Computed values

AgAuO2 (Pmmm, orthorhombic) | r²SCAN | energy of formation: -0.16 eV/atom
PbSnS2 (P2_1/m, monoclinic) | r²SCAN+rVV10+SOC (remark: doubtful: it includes the strain energy of another functional's geometry) | energy of formation: -0.58 eV/atom
Ta2V2WCr (P4mm, tetragonal) | PET-OMat-S (machine-learned potential) | energy of formation: -0.01 eV/atom
Zr2CB (Pmma) | SevenNet-0 (machine-learned potential) | energy of formation: -0.57 eV/atom
AgCoS2 (C2/m, monoclinic) | optB88-vdW | energy of formation: -0.52 eV/atom
Ge5SSeTe3 (R3m) | r²SCAN | energy of formation: -0.02 eV/atom
YSI (Pmmn, orthorhombic) | rev-vdW-DF2 | energy of formation: -2.12 eV/atom
WCo2Ni (P4/mmm, tetragonal) | RPA@PBEsol (remark: doubtful: it includes the strain energy of another functional's geometry) | energy of formation: 0.08 eV/atom
PdPbF6 (R-3) | PET-MAD-S 1.6 (machine-learned potential) | energy of formation: -1.92 eV/atom
RuAu3 (Cmmm, orthorhombic) | BEEF-vdW | energy of formation: 0.33 eV/atom
Y3Zn2 (Cmmm, orthorhombic) | SOGGA | energy of formation: -0.20 eV/atom
Ga2AlSb3 (Cmc2_1, orthorhombic) | PET-OMat-S (machine-learned potential) | energy of formation: -0.14 eV/atom
Mg3CdSe4 (P-43m) | PET-OMAD-S (machine-learned potential) | energy of formation: -1.05 eV/atom
RbCu3TeSe (P3m1, trigonal) | WC | energy of formation: -0.14 eV/atom
ordered Hg0.25Zn0.25Cd0.5Te (Pmm2, orthorhombic) | GGA-PBEsol | energy of formation: -0.32 eV/atom
LaYP2 (P4/mmm, tetragonal) | PET-MAD-S 1.6 (machine-learned potential) | energy of formation: -1.80 eV/atom
β-silicon nitride | GGA-PBEsol | energy of formation: -1.22 eV/atom; vs experiment: formation enthalpy -828 kJ/mol (powder, 298.15 K, fluorine combustion calorimetry)
ordered FrCdBr0.5Cl2.5 (Amm2, orthorhombic) | GGA-PBEsol | energy of formation: -1.50 eV/atom
BaYAgS2Se (Cmcm, orthorhombic) | r²SCAN | energy of formation: -1.87 eV/atom
GaAl2PSb2 (P3m1, trigonal) | HSE (remark: doubtful: it includes the strain energy of another functional's geometry) | energy of formation: -0.29 eV/atom
Y3AlHf2N4 (Cm, monoclinic) | rVV10 | energy of formation: -1.26 eV/atom
CaZrCo2 (P4/mmm, tetragonal) | PET-OMat-S (machine-learned potential) | energy of formation: -0.06 eV/atom
NbWSiP (Imm2, orthorhombic) | HSE | energy of formation: -0.61 eV/atom
KCaClBr2 (Cmcm, orthorhombic) | r²SCAN | energy of formation: -2.41 eV/atom
NbW2Au3 (P4/mmm, tetragonal) | r²SCAN+SOC | energy of formation: 0.27 eV/atom
ordered MgAl0.5Ga0.5AsO (Pc, monoclinic) | optPBE-vdW | energy of formation: -1.49 eV/atom
ordered Ba0.5Sr0.5LaF5 (C2, monoclinic) | r²SCAN | energy of formation: -4.34 eV/atom
BeZn3Te4 (P3m1, trigonal) | r²SCAN+rVV10 (remark: doubtful: it includes the strain energy of another functional's geometry) | energy of formation: -0.49 eV/atom
ordered CsSnCl2.5I0.5 (Amm2, orthorhombic) | DFT-LDA | energy of formation: -1.55 eV/atom
BeZn2Te3 (Imm2) | AM05 (remark: doubtful: it includes the strain energy of another functional's geometry) | energy of formation: -0.37 eV/atom
Ca3PI3 (Pmm2, orthorhombic) | DFT-LDA | energy of formation: -1.60 eV/atom
Fe7Ni (Im-3m, cubic) | SevenNet-0 (machine-learned potential) | energy of formation: -0.04 eV/atom